r²SCAN gives In2Ba3O5Se (P4/mmm) a computed largest eigenvalue gap in the neighborhood of the Fermi level of 0.929 eV and a computed E_gap (HOMO-LUMO) of 0.929 eV.
PBEsol gives SnSi7C8 (Fmm2) a computed largest eigenvalue gap in the neighborhood of the Fermi level of 1.206 eV and a computed E_gap (HOMO-LUMO) of 1.206 eV.
HSE06 predicts that B-site Ge in LiTCB (LiBC4N4) (P-43m) (1 of 4 replaced) (remark: doubtful: the run may have ended in a false, metastable or unconverged electronic or spin state) has a computed largest eigenvalue gap in the neighborhood of the Fermi level of 6.750 eV and a computed E_gap (HOMO-LUMO) of 0.272 eV.
HSE06 predicts that a neutral Te interstitial in Cd4HgZnTe6 (R3) (24-atom cell) has a computed largest eigenvalue gap in the neighborhood of the Fermi level of 0.873 eV and a computed E_gap (HOMO-LUMO) of 0.873 eV.
DD-RSH-CAM gives H substituting for O (4-fold site) in wolframite-type InVO4 (P2/c) (1 in 32) (remark: doubtful: the cells may differ in a second way, such as a distortion that only some of them made, so their differences needn't come from the stated change) a computed largest eigenvalue gap in the neighborhood of the Fermi level of 4.158 eV and a computed E_gap (HOMO-LUMO) of 4.158 eV.
HSE06 predicts that neutral antisite Se on the Pb sublattice in PbMgSSe (P-6m2) (32 atoms per supercell) has a computed largest eigenvalue gap in the neighborhood of the Fermi level of 1.187 eV and a computed E_gap (HOMO-LUMO) of 1.187 eV.
MN12-SX predicts that zinc indium selenide (ZnIn2Se4) (P-42m) has a computed largest eigenvalue gap in the neighborhood of the Fermi level of 1.524 eV and a computed E_gap (HOMO-LUMO) of 1.524 eV. Experiment gives ZnIn2Se4 (I-4) a band gap of 1.82 eV.
r²SCAN gives Mo-site Ga in MoMgN2 (P6_3/mmc) (dopant: Ga, 25%) (remark: doubtful: the cells may differ in a second way, such as a distortion that only some of them made, so their differences needn't come from the stated change) a computed largest eigenvalue gap in the neighborhood of the Fermi level of 0.601 eV.
r2SCAN+D3(BJ) predicts that Lu-site Sr (site 2 of 3) in Lu3YLa2O9 (P3m1) (1 of 9 replaced) has a computed largest eigenvalue gap in the neighborhood of the Fermi level of 4.281 eV and a computed E_gap (HOMO-LUMO) of 0.000 eV.
mTASK gives spinel Rh2CdO4 a computed largest eigenvalue gap in the neighborhood of the Fermi level of 1.651 eV and a computed E_gap (HOMO-LUMO) of 1.651 eV.
TASK gives vanadium-site Mn in VTiO3 (R3c) (1 of 8 replaced) a computed largest eigenvalue gap in the neighborhood of the Fermi level of 0.625 eV and a computed E_gap (HOMO-LUMO) of 0.625 eV.
DD-RSH-CAM gives Li-site Al in ferroelectric lithium metatantalate (R3c) (1 of 8 replaced) (remark: doubtful: the moment doesn't fit the electron count, so bands are partly filled on this k-mesh) a computed largest eigenvalue gap in the neighborhood of the Fermi level of 5.720 eV, a computed E_gap (HOMO-LUMO) of 0.000 eV, a net spin magnetisation per cell of 0.750 μ_B and a largest local spin magnetic moment μ_spin of 0.115 μ_B. Experimentally, undoped LiTaO3 (R3c) has a band gap of 4.64 eV (optical absorption edge).
LDA gives W4SSe6Te (P3m1) a computed largest eigenvalue gap in the neighborhood of the Fermi level of 0.603 eV and a computed E_gap (HOMO-LUMO) of 0.603 eV.
HSE06 predicts that Se substituting for S (site 1 of 2) in Bi2S3O12 (C2/c) (1 in 6) has a computed largest eigenvalue gap in the neighborhood of the Fermi level of 5.675 eV and a computed E_gap (HOMO-LUMO) of 5.675 eV.
HSE06 gives a neutral O-site vacancy in ZrSnO3 (R-3) (40 atoms per supercell) (remark: doubtful) a computed largest eigenvalue gap in the neighborhood of the Fermi level of 1.621 eV.
HSE06 predicts that Ge-site Pb (site 2 of 3) in SnGe6Si (I-4) (1 of 24 replaced) has a computed largest eigenvalue gap in the neighborhood of the Fermi level of 0.469 eV and a computed E_gap (HOMO-LUMO) of 0.469 eV.